Simulation summary

At the r²SCAN level, MoSi2-type Au2Al (No. 139) ((110) plane strained biaxially by +1%) shows a lattice strain Δd/d_0 of the (110) planes of -1.218 %.
According to GGA-PBEsol, LiTiCu4 (No. 216) (using the LiZrCu4 cell parameters) has a DOS near E_F (about ±0.2 eV) of 0.787 states/eV per atom.
According to r²SCAN, Ba4As2HBr (No. 166) ((0001) plane strained biaxially by +3%) has a strain energy of 7.538 meV atom⁻¹ and an average of the two in-plane principal stresses (tension taken as positive) of 1.050 GPa.
Experimentally, MoTe2 (P63/mmc) at ambient pressure has a volume of 24.96 Å³/atom (diffraction). According to LDA, 3R-MoTe2 (No. 160) (under 1.5 GPa) has a V/N of 23.4 A^3/atom.
At the HSE06 level, BeCd2ZnTe4 (No. 160) shows a calculated band-gap energy of 1.92 eV.
According to optB88-vdW, HfZn2Si (No. 123) has a V/N of 15.8 A^3/atom.
At the HSE06 level, LaY2Cu3O6 (No. 12) shows a calculated band-gap energy of 3.90 eV.
At the MACE-MPA-0 (machine-learned potential) level, CsK3Au2Sb2 (No. 6) shows a V/N of 36.9 A^3/atom.
At the GGA-PBEsol level, Zr2Nb2CN3 (No. 65) shows a V/N of 11.4 A^3/atom.
According to PET-OMAD-S (machine-learned potential), CuAuSn (No. 139) has a minimum optical phonon frequency ω_min at the Γ point (imaginary modes negative) of 34.24 cm-1.
According to r²SCAN, MoFe3 (No. 139) (remark: doubtful: it relaxed to a cell whose proportions differ from the given one's by over 8%) has a minimum optical phonon frequency ω_min at the Γ point (imaginary modes negative) of 154.2 cm-1.
At the GGA-PBEsol level, Pb2Zn2SSe3 (No. 6) (remark: without LO-TO splitting) shows a top zone-centre optical mode of 247 cm-1.